First-principles data

| Formula | Symmetry | System | Method | Result | measured |
|---|---|---|---|---|---|
| Ga4Te3S | Cmmm | - | PET-MAD-S 1.6 (machine-learned potential) | energy of formation -0.32 eV per atom | - |
| MgCuO2 | P3m1 | - | MACE-MPA-0 (machine-learned potential) | shear modulus (Hill average) 28.32 GPa; Young's modulus (Hill average) 78.91 GPa; elastic constant C11 178.7 GPa; elastic constant C12 121.6 GPa; elastic constant C13 94.18 GPa; elastic constant C33 146.6 GPa | - |
| bcc Fe | Im-3m | - | EAM (force field) | volume 11.8 Å³ per atom | volume 11.84 Å³/atom (diffraction) |
| cristobalite-type GeO2 | No. 92 | -2.4% biaxial strain in the (001) plane | DFT (PBEsol) | calculated smallest direct gap 3.091 eV | unstrained GeO2 (rutile, P42/mnm): band gap 4.68 eV |